face-centered cubic Pd, ε_biax = -1.5% in the (111) plane | LAK | V/N: 16.1 Å³ per atom; vs observed: unstrained Pd (Fm-3m): volume 14.71 Å³/atom (diffraction)
Nb5Mn4Ru [P4/mmm], +3% biaxial strain in the (001) plane, other dimensions held | r²SCAN | average nearest-neighbor distance: 2.695 Å | shortest Mn nearest-neighbour distance: 2.672 Å | longest Mn–neighbour distance in the first coordination sphere: 2.731 Å
Ca₂IrO₄ [I4/mmm], same cell size and shape as Sr₂IrO₄ | r²SCAN | electronic density of states near the Fermi level (within about 0.2 eV): 0.545 states/eV per atom
MgCdZn₄O₆ [P3m1] | PBEsol (remark: doubtful: the gap is so narrow that the bands may be inverted) | effective mass of electrons: 0.13 m_0
trirutile CuTa₂O₆ | MACE-MPA-0 (machine-learned potential) | V/N: 11.7 Å³ per atom
C₈H₄As₂ [P2₁/c] | TASK | hole conductivity effective mass (directional harmonic mean): 2.052 m_0
Ca₂CrSbO₆ [C2/m], ↑↑ spin arrangement | PBEsol | a: 9.405 Å | cell parameter along the b axis: 5.455 Å | c-axis length: 5.485 Å | crystal density: 5.061 g/cc | average nearest-neighbor distance: 2.042 Å
LiAg₃HfTe₄ [P4̄3m] | PET-MAD-S 1.6 (machine-learned potential) | V/N: 30.5 Å³ per atom
C10H6Cl2N2S2 [P-1] | HSE06+D3 | a: 6.326 Å | cell parameter along the b axis: 7.548 Å | c-axis length: 12.49 Å | crystal density: 1.678 g/cc | average nearest-neighbor distance: 1.298 Å | shortest N nearest-neighbour distance: 1.292 Å
Al₄BAs₃Sb₂ [Cm] | r²SCAN | crystal density: 4.205 g/cc | average nearest-neighbor distance: 2.361 Å | a: 13.39 Å | cell parameter along the b axis: 4.011 Å | c-axis length: 9.878 Å | lattice parameter β (conventional cell): 119.1 deg
MnFe₃Pd₃Ni [Pmm2], ε_biax = +1.6% in the (001) plane | r²SCAN | longest Ni–neighbour distance in the first coordination sphere: 2.767 Å | out-of-plane strain ε⊥ for the (001) orientation: -1.124 %
Sr₂BiSbO₂S₃ [P1̄], ordered P1̄ structure with 60% unlike-atom pairs | PBEsol (remark: doubtful: it relaxed to a cell whose proportions differ from the given one's by over 8%) | enthalpy of formation: -1.59 eV/atom